Simulation summary

As measured, unstrained W (cubic, Im-3m) has a density of 19.3 g/cm³. We ran r²SCAN on W (under uniaxial strain of +0.75% in the [110] direction) and found that its ρ is 19.14 g/cc, its ⟨d$_{NN}$⟩ is 2.738 Å, its d$_{min}$(W–first shell) is 2.738 Å, its distance from tungsten to the furthest atom in its first coordination sphere is 2.756 Å and its strain averaged over the two transverse directions is -0.228 %.

When HfIn$_2$Sn [I-4m2] is calculated with r²SCAN, the ρ is 9.757 g/cc, the ⟨d$_{NN}$⟩ is 3.064 Å, the a-axis length is 4.333 Å, the lattice parameter c is 9.551 Å and the avg. NN distance at the Sn site (12 neighbors) is 3.171 Å.

Measurements on BiNbO4 (phase not stated) find a density of 7.297 g/cm³ (from XRD lattice parameters). We ran HSE on BiNbO$_4$ [P2/c] and found that its ρ is 7.699 g/cc, its ⟨d$_{NN}$⟩ is 1.987 Å, its a-axis length is 5.243 Å, its lattice constant b is 5.644 Å, its lattice parameter c is 5.365 Å and its conventional unit-cell parameter β is 96.16 °.

When CaAl$_2$S$_4$ [I422] is calculated with r²SCAN, the ρ is 2.396 g/cc, the ⟨d$_{NN}$⟩ is 2.371 Å, the a-axis length is 7.240 Å, the lattice parameter c is 5.879 Å and the avg. NN distance at the Ca site (8 neighbors) is 3.072 Å.

When RbNaZnF$_6$ [P312] is calculated with r²SCAN, the ρ is 3.042 g/cc, the ⟨d$_{NN}$⟩ is 2.022 Å, the a-axis length is 5.618 Å and the avg. NN distance at the Zn site (6 neighbors) is 1.879 Å.

We ran r²SCAN on ScBi$_3$As$_4$O$_{16}$ [P2] and found that its ρ is 6.777 g/cc, its ⟨d$_{NN}$⟩ is 1.812 Å, its a-axis length is 4.850 Å, its lattice constant b is 11.88 Å, its lattice parameter c is 5.220 Å and its conventional unit-cell parameter β is 90.38 °.

When Ti2Rh2CoNi3 [Fmmm] is calculated with r²SCAN, the ρ is 8.980 g/cc, the ⟨d$_{NN}$⟩ is 2.577 Å, the a-axis length is 7.251 Å, the lattice constant b is 7.326 Å, the lattice parameter c is 7.470 Å and the average nearest-neighbor distance around Co (CN = 12) is 2.599 Å.

When MoP (P-6m2) is measured, the density is 7.34 g/cm³. We ran r²SCAN on MoP [P6$_3$/mmc] and found that its ρ is 7.289 g/cc, its ⟨d$_{NN}$⟩ is 2.457 Å, its a-axis length is 3.230 Å, its lattice parameter c is 6.402 Å and its minimum Mo–neighbor distance d$_{min}$ is 2.457 Å.

When RbCsPdC$_2$ [P3m1] is calculated with HSE, the ρ is 4.070 g/cc, the ⟨d$_{NN}$⟩ is 2.210 Å, the a-axis length is 5.574 Å, the lattice parameter c is 5.290 Å and the avg. NN distance at the Cs site (12 neighbors) is 3.622 Å.

We ran r²SCAN on ZrIrAgIn [F-43m] and found that its ρ is 11.57 g/cc, its ⟨d$_{NN}$⟩ is 2.868 Å, its a-axis length is 6.623 Å and its avg. NN distance at the Ag site (8 neighbors) is 2.868 Å.

When LiCd$_2$AlS$_4$ [I-42m] is calculated with r²SCAN, the ρ is 3.562 g/cc, the ⟨d$_{NN}$⟩ is 2.358 Å, the a-axis length is 5.745 Å, the lattice parameter c is 10.93 Å and the avg. NN distance at the Li site (4 neighbors) is 2.478 Å.

In the lab, MgBe2As2 (P-3m1) shows a = 3.781 Å (Guinier powder X-ray diffraction). We ran r²SCAN on MgBe$_2$As$_2$ [P-3m1] and found that its ρ is 4.017 g/cc, its ⟨d$_{NN}$⟩ is 2.391 Å, its a-axis length is 3.782 Å, its lattice parameter c is 6.413 Å and its avg. NN distance at the As site (4 neighbors) is 2.304 Å.

We ran GGA-PBEsol on Cu$_4$Sn$_2$Se$_3$STe$_2$ [P1] and found that its ρ is 5.923 g/cc, its ⟨d$_{NN}$⟩ is 2.389 Å, its a-axis length is 6.706 Å, its lattice constant b is 6.981 Å, its lattice parameter c is 6.998 Å and its avg. NN distance at the Cu site (4 neighbors) is 2.411 Å.

We ran HSE on ordered Cd$_{0.2}$Zn$_{0.8}$O [I4/mmm] and found that its ρ is 7.152 g/cc, its ⟨d$_{NN}$⟩ is 2.090 Å, its a-axis length is 3.118 Å, its lattice parameter c is 21.69 Å and its avg. NN distance at the Cd site (6 neighbors) is 2.250 Å.

We ran r²SCAN on In$_2$Ga$_3$AlP$_6$ [P-4m2] and found that its ρ is 4.090 g/cc, its ⟨d$_{NN}$⟩ is 2.404 Å, its a-axis length is 3.957 Å, its lattice parameter c is 16.90 Å and its avg. NN distance at the P site (4 neighbors) is 2.430 Å.

We ran r²SCAN on Fr$_2$AgAuS$_2$ [C2/m] and found that its ρ is 6.328 g/cc, its ⟨d$_{NN}$⟩ is 2.773 Å, its average nearest-neighbor distance around Ag (CN = 2) is 2.366 Å and its average nearest-neighbor distance around Au (CN = 2) is 2.326 Å.

We ran r²SCAN on NaHCl$_2$ [Pnnm] and found that its ρ is 1.902 g/cc, its ⟨d$_{NN}$⟩ is 1.865 Å, its a-axis length is 5.852 Å, its lattice constant b is 6.867 Å, its lattice parameter c is 4.123 Å and its mean nearest-neighbour distance of Cl is 1.555 Å.

When Lu$_2$N [R-3m] is calculated with rVV10, the ρ is 10.63 g/cc, the ⟨d$_{NN}$⟩ is 2.375 Å, the a-axis length is 3.407 Å, the lattice parameter c is 33.93 Å and the avg. NN distance at the Lu site (3 neighbors) is 2.375 Å.

We ran r²SCAN on La$_4$Pt$_2$SiGe$_5$ [Fmm2] and found that its ρ is 8.017 g/cc, its ⟨d$_{NN}$⟩ is 2.699 Å, its a-axis length is 8.634 Å, its lattice constant b is 8.771 Å, its lattice parameter c is 14.63 Å and its average nearest-neighbor distance around Ge (CN = 3) is 2.507 Å.

When Cu$_3$VSe$_3$Te [R3m] is calculated with HSE, the ρ is 5.321 g/cc, the ⟨d$_{NN}$⟩ is 2.379 Å, the a-axis length is 8.227 Å, the lattice parameter c is 9.682 Å and the avg. NN distance at the Se site (4 neighbors) is 2.391 Å.

When TiMo$_2$Pt [F-43m] is calculated with r²SCAN, the ρ is 11.63 g/cc, the ⟨d$_{NN}$⟩ is 2.722 Å, the a-axis length is 6.285 Å and the avg. NN distance at the Pt site (8 neighbors) is 2.722 Å.

When CdZn2Te3 [P31m] is calculated with r²SCAN, the ρ is 5.642 g/cc, the ⟨d$_{NN}$⟩ is 2.675 Å, the a-axis length is 7.646 Å, the lattice parameter c is 7.278 Å and the avg. NN distance at the Te site (4 neighbors) is 2.714 Å.

When MoAu$_8$ [I4/mmm] is calculated with r²SCAN, the ρ is 17.50 g/cc, the a-axis length is 8.705 Å and the avg. NN distance at the Au site (12 neighbors) is 2.924 Å.

When OsPd5 [Cmmm] is calculated with r²SCAN, the ρ is 13.61 g/cc, the ⟨d$_{NN}$⟩ is 2.705 Å, the a-axis length is 3.898 Å, the lattice constant b is 11.68 Å, the lattice parameter c is 3.873 Å and the avg. NN distance at the Pd site (12 neighbors) is 2.755 Å.

When Si$_5$Ge [P2$_1$] is calculated with r²SCAN, the ρ is 3.148 g/cc, the ⟨d$_{NN}$⟩ is 2.384 Å, the a-axis length is 5.720 Å, the lattice constant b is 5.720 Å, the lattice parameter c is 6.871 Å and the conventional unit-cell parameter β is 90.40 °.

We ran r²SCAN on ZrSn$_3$O$_8$ [Immm] and found that its ρ is 6.438 g/cc, its ⟨d$_{NN}$⟩ is 2.069 Å, its a-axis length is 6.448 Å, its lattice constant b is 6.766 Å, its lattice parameter c is 6.802 Å and its average nearest-neighbor distance around Sn (CN = 6) is 2.074 Å.

In experiments on TiAu (P4/nmm), a = 3.335, c = 6.028 Å. When B11 TiAu is calculated with r²SCAN, the ρ is 12.08 g/cc, the ⟨d$_{NN}$⟩ is 2.719 Å, the a-axis length is 3.326 Å, the lattice parameter c is 6.085 Å and the avg. NN distance at the Ti site (12 neighbors) is 2.927 Å.

When AgHfPd [P4/nmm] is calculated with r²SCAN, the ρ is 12.17 g/cc, the ⟨d$_{NN}$⟩ is 2.769 Å, the a-axis length is 3.354 Å, the lattice parameter c is 9.528 Å and the avg. NN distance at the Ag site (14 neighbors) is 3.017 Å.

When CaMg$_2$Ag$_2$ [I4/mmm] is calculated with r²SCAN, the ρ is 4.347 g/cc, the ⟨d$_{NN}$⟩ is 2.868 Å, the a-axis length is 4.303 Å, the lattice parameter c is 12.56 Å and the avg. NN distance at the Ag site (5 neighbors) is 2.779 Å.

We ran r²SCAN on Al2AsP [R3m] and found that its ρ is 3.060 g/cc, its ⟨d$_{NN}$⟩ is 2.399 Å, its a-axis length is 3.944 Å, its lattice parameter c is 38.64 Å and its avg. NN distance at the P site (4 neighbors) is 2.394 Å.

When Ni$_4$Mg$_2$In$_5$Sn [P-42m] is calculated with r²SCAN, the ρ is 6.995 g/cc, the ⟨d$_{NN}$⟩ is 2.643 Å, the a-axis length is 6.145 Å, the lattice parameter c is 6.137 Å, the average nearest-neighbor distance around Mg (CN = 4) is 2.686 Å and the average nearest-neighbor distance around Sn (CN = 4) is 2.609 Å.

We ran r²SCAN on SrAg$_2$Se$_2$ [P-3m1] and found that its ρ is 6.162 g/cc, its ⟨d$_{NN}$⟩ is 2.817 Å, its a-axis length is 4.442 Å, its lattice parameter c is 7.273 Å and its avg. NN distance at the Se site (7 neighbors) is 2.907 Å.